Computed values

formula; symmetry; system; theory; result; observed
ordered Cd0.5Zn0.5O; Pna21, No. 33; -; GW (G₀W₀@r²SCAN); "calculated least direct gap 1.77 eV; calculated band gap with spin-orbit coupling 1.75 eV; calculated least direct gap with spin-orbit coupling 1.75 eV"; -
Cu2CdSiSe2S2; C2, No. 5; -; GW (G₀W₀@r²SCAN); "calculated least direct gap 1.90 eV; calculated band gap with spin-orbit coupling 1.89 eV; calculated least direct gap with spin-orbit coupling 1.89 eV"; -
GeAs4Te7; P-3m1, No. 164; -; GW (G₀W₀@r²SCAN); "calculated least direct gap 0.56 eV; calculated band gap with spin-orbit coupling 0.32 eV; calculated least direct gap with spin-orbit coupling 0.41 eV"; -
sulvanite-type copper tantalum sulfide; P-43m, No. 215; -; GW (G₀W₀@r²SCAN); "calculated least direct gap 3.56 eV; calculated band gap with spin-orbit coupling 3.07 eV; calculated least direct gap with spin-orbit coupling 3.53 eV"; band gap 2.75 eV (powder, optical measurement)
sulvanite copper niobium selenide; -; on the r2SCAN structure; G₀W₀@r²SCAN, plus r²SCAN's shift by spin-orbit coupling; calculated least direct gap 2.74 eV; smallest direct gap 2.45 eV (powder, optical absorption)
silver selenite; P21/c, No. 14; -; GW (G₀W₀@r²SCAN); "calculated least direct gap 3.92 eV; calculated band gap with spin-orbit coupling 3.83 eV; calculated least direct gap with spin-orbit coupling 3.89 eV"; band gap 3.72 eV (powder, diffuse reflectance)
2H delafossite silver cobalt oxide; -; -; GW (G₀W₀@r²SCAN); "calculated least direct gap 1.84 eV; calculated band gap with spin-orbit coupling 1.68 eV; calculated least direct gap with spin-orbit coupling 1.83 eV"; -
Cs3Np2O7; P21/m, No. 11; -; r2SCAN; calculated least direct gap 1.28 eV; -
pyrite-type ruthenium disulfide; -; on the r2SCAN structure; G₀W₀@HSE06; calculated least direct gap 1.87 eV; smallest direct gap 1.85 eV
CuHg2InS4; Pmn21; -; GW (G₀W₀@HSE06); calculated least direct gap 0.91 eV; -
K2CuGa3Se6; C2/c, No. 15; on the r2SCAN+rVV10 structure; G₀W₀@r²SCAN, plus r²SCAN's shift by spin-orbit coupling; calculated least direct gap 2.68 eV; -
zircon-type lutetium orthovanadate; I41/amd, No. 141; on the r2SCAN structure; G₀W₀@r²SCAN, plus r²SCAN's shift by spin-orbit coupling; calculated least direct gap 4.90 eV; band gap 3.8 eV (single crystal)
chalcopyrite copper gallium diselenide; -; on the r2SCAN structure; G₀W₀@r²SCAN, plus r²SCAN's shift by spin-orbit coupling; calculated least direct gap 1.31 eV; band gap 1.6 eV
Y3CuGeS7; P63; -; GW (G₀W₀@r²SCAN); "calculated least direct gap 3.14 eV; calculated band gap with spin-orbit coupling 3.13 eV; calculated least direct gap with spin-orbit coupling 3.13 eV"; band gap 2.12 eV (hexagonal, approximate value)
cobalt diphosphide; P21/c, No. 14; -; GW (G₀W₀@r²SCAN); "calculated least direct gap 0.80 eV; quasiparticle weight at valence top 0.74; quasiparticle weight at conduction bottom 0.70"; band gap 0.34 eV (powder, temperature dependence of resistivity)
Ba5P3; C2/m, No. 12; -; HSE06; calculated least direct gap 0.31 eV; -
Cs8Au3I4; C2/m; -; HSE06; "calculated least direct gap 0.57 eV; calculated band gap with spin-orbit coupling 0.39 eV"; -
gamma-silver tungstate; Fd-3m, No. 227; on the r2SCAN structure; G₀W₀@HSE06; calculated least direct gap 4.34 eV; band gap 3.21 eV (powder, diffuse reflectance)
Ca4V2O9; P-3c1, No. 165; -; GW (G₀W₀@r²SCAN); calculated least direct gap 3.74 eV; -
stannite-type CuZn2InSe4; -; -; GW (G₀W₀@r²SCAN); "calculated least direct gap 1.50 eV; calculated band gap with spin-orbit coupling 1.44 eV; calculated least direct gap with spin-orbit coupling 1.44 eV"; -
Ca3Cu2Zn2As4; P-3m1, No. 164; -; GW (G₀W₀@HSE06); "calculated least direct gap 0.94 eV; calculated band gap with spin-orbit coupling 0.90 eV; calculated least direct gap with spin-orbit coupling 0.90 eV"; -
wurtzite-stannite copper cadmium germanium sulfide; -; on the r2SCAN structure; G₀W₀@r²SCAN, plus r²SCAN's shift by spin-orbit coupling; calculated least direct gap 1.63 eV; band gap 2.05 eV (orthorhombic)
Ba2CoSbO6; C2/m, No. 12; -; HSE06; "calculated least direct gap 2.63 eV; calculated band gap with spin-orbit coupling 2.62 eV"; -
SrCu2O2; I41/amd; on the r2SCAN structure; G₀W₀@HSE06; calculated least direct gap 3.82 eV; band gap 3.3 eV (tetragonal, direct)